First-principles data

| formula | symmetry | case | method | remark | result | measured |
|---|---|---|---|---|---|---|
| Mn$_4$AuNi$_3$O$_{12}$ | Im-3, no. 204 | - | PBE+U | - | largest on-site spin moment 3.390 μ_B | - |
| LiCrMo$_2$O$_8$ | P-1, no. 2 | - | PBE+U | - | largest on-site spin moment 2.900 μ_B | ordered moment = 2.3 μB (for Cr, low-temperature neutron diffraction) |
| Y$_4$MnCuTi$_2$O$_{12}$ | P-1, no. 2 | -4.5% biaxial strain in the (001) plane, other dimensions held | GGA-PBE | - | largest on-site spin moment 3.496 μ_B; total energy per atom referenced to zero strain 63.21 meV/atom; ⟨σ$_∥$⟩ (tension positive) -21.02 GPa | - |
| ordered MnSe$_{0.5}$Te$_{0.5}$ | C222, no. 21 | +2% uniaxial strain along [001], other dimensions held | GGA-PBEsol | - | largest on-site spin moment 3.905 μ_B; total energy per atom referenced to zero strain 1.751 meV/atom; uniaxial stress (+ tensile, − compressive) 1.091 GPa | - |
| MgCuMn$_4$O$_8$ | F-43m, no. 216 | - | GGA-PBE | - | largest on-site spin moment 2.166 μ_B | - |
| MnBi$_2$Te$_4$ | R-3m, no. 166 | +3% uniaxial strain along [11-20] | DFT-LDA | not the ground state | largest on-site spin moment 4.604 μ_B | unstrained MnBi2Te4 (R-3m): ordered moment = 4.04 μB (for Mn, 10 K, neutron powder diffraction) |
| pyrophanite (manganese(II) titanate) | - | - | r²SCAN | - | largest on-site spin moment 4.435 μ_B | ordered moment = 4.529 μB (for Mn, 5 K, neutron powder diffraction) |
| D023 MnPd3 | I4/mmm | spins alternating (001) planes | PW91 | - | largest on-site spin moment 3.958 μ_B | MnPd3 (I4/mmm): ordered moment = 4 μB (for Mn, give or take 0.2, by neutron diffraction, on a polycrystal) |
| FeNiTi$_2$O$_6$ | R3, no. 146 | +1% biaxial strain in the (0001) plane | GGA-PBE | - | largest on-site spin moment 3.664 μ_B; total energy per atom referenced to zero strain 1.960 meV/atom; ⟨σ$_∥$⟩ (tension positive) 3.405 GPa | - |
| La$_2$TiCoO$_6$ | Fm-3m, no. 225 | - | HSE | doubtful: a missing or small moment may come from starting with too little spin, or none | largest on-site spin moment 0.930 μ_B | La2TiCoO6 (P21/c): ordered moment = 2.88 μB (for Co, 1.5 K, neutron powder diffraction) |
| Ca$_2$LaFeO$_6$ | R-3, no. 148 | -3.6% biaxial strain in the (0001) plane, other dimensions held | PBE+U | - | largest on-site spin moment 3.018 μ_B | - |
| wolframite-type nickel(II) tungstate | - | +3% uniaxial strain along [100], other dimensions held | r²SCAN+rVV10 | not the ground state | largest on-site spin moment 1.662 μ_B | NiWO4 (P2/c): ordered moment = 2.25 μB (for Ni, by neutron diffraction, on a single crystal) |
| CdCl2-type cobalt(II) chloride | - | -0.8% uniaxial strain along [11-20] | LDA (VWN) | - | largest on-site spin moment 2.483 μ_B | unstrained CoCl2 (rhombohedral, R-3m): ordered moment = 3.1 μB (for Co, neutron diffraction) |
| sodium chromite (NaCrO$_2$) | C2/m, no. 12 | - | revPBE | - | largest on-site spin moment 2.336 μ_B | - |
| Ba2RuSnO6 | P4/mmm | +1% biaxial strain in the (001) plane | HSEsol | doubtful | largest on-site spin moment 1.189 μ_B | - |
| Ba$_2$CrSn$_2$O$_8$ | P4bm, no. 100 | - | PBE+U | - | largest on-site spin moment 2.220 μ_B | - |